First-principles data

According to SCAN, the (111) surface of Sc in Fm-3m (8.1 Å film) (remark: doubtful: it includes the strain energy of another functional's geometry) has a surface energy of 1.30 J/m2. At the PBE level, Li4SiO4 in Cmcm shows a transverse elastic wave velocity in the polycrystal of 4.826 km s⁻¹ and a ΘD (elastic) of 760.3 K. At the Stillinger-Weber (force field) level, Zn6SeS2Te3 in P31m shows an incompressibility of 90 GPa. According to optB88-vdW, the tantalum sulfide TaS2 in R-3m has a volume of 19.6 A^3/atom. In experiments on TaS2 (Fmm2), the volume is 35.06 Å³/atom (diffraction). At the PBEsol level, a neutral Ni vacancy in NiAl2 in I4/mmm (27-atom cell, Ni-rich) shows a formation energy of 1.83 eV. At the PBE level, a (111) slab of Au3Zn intermetallic in Pm-3m (4.6 Å thick film) shows an E_vac − EF of 4.82 eV. According to PBEsol, the ordered ZnS0.6Se0.2Te0.2(100) surface in Imm2 (7.9 Å thick film) has a surface energy of 0.41 J/m2. At the PBE level, AgFeC2O6 in R-3 (remark: not the ground state) shows an a-axis lattice constant of 4.842 Å and a lattice parameter c of 16.67 Å.